Calculated properties

Crystal & Space group & System & experiment & Theory & Remark & Volume per atom [Å^3/atom] \\
\hline
empressite (AgTe) & - & - & volume 25.74 Å³/atom (diffraction) & PET-OMAD-S+D3(BJ) (machine-learned potential) & doubtful: it relaxed to a cell whose proportions differ from the given one's by over 8% & 23 \\
Cs1 Mn3 O19 P5 & Cm & - & - & PBE+U & - & 14 \\
Ag2 In1 Ni1 & P3m1 & at 8 GPa & - & r2SCAN & - & 16 \\
rhombohedral antimony & R$\bar{3}$m & -2.4% biaxial strain in the (0001) plane & unstrained Sb (R-3m): volume 30.20 Å³/atom (diffraction) & PBEsol & - & 29 \\
Mn2FeP2O8 & P21/c & - & - & PBE+U & - & 13 \\
calcite-type zinc carbonate & - & - & volume 9.39 Å³/atom (diffraction) & SevenNet-0 (machine-learned potential) & - & 10 \\
In1 N4 Sc2 Y1 & I$\bar{4}$m2 & - & - & PET-MAD-S 1.6 (machine-learned potential) & - & 13 \\
ZnSiN2 & R-3m & - & - & SevenNet-l3i5 (machine-learned potential) & - & 9 \\
RbLaS2 & R-3m & +1% biaxial strain in the (0001) plane & unstrained RbLaS2 (R-3m): volume 30.54 Å³/atom (293 K, diffraction) & PBE & - & 32 \\
2H-barium manganite & P6$_3$/mmc & - & volume 13.54 Å³/atom (diffraction) & PBEsol & not the ground state & 14 \\
KCoF3 & P4/mmm & -0.8% uniaxial strain along [110] & unstrained KCoF3 (Pm-3m): volume 13.49 Å³/atom (diffraction) & PBEsol & - & 13 \\
wurtzite copper iodide & - & +2% uniaxial strain along [0001] & unstrained CuI (P63mc): volume 28.51 Å³/atom (diffraction) & GFN1-xTB (tight binding) & - & 30 \\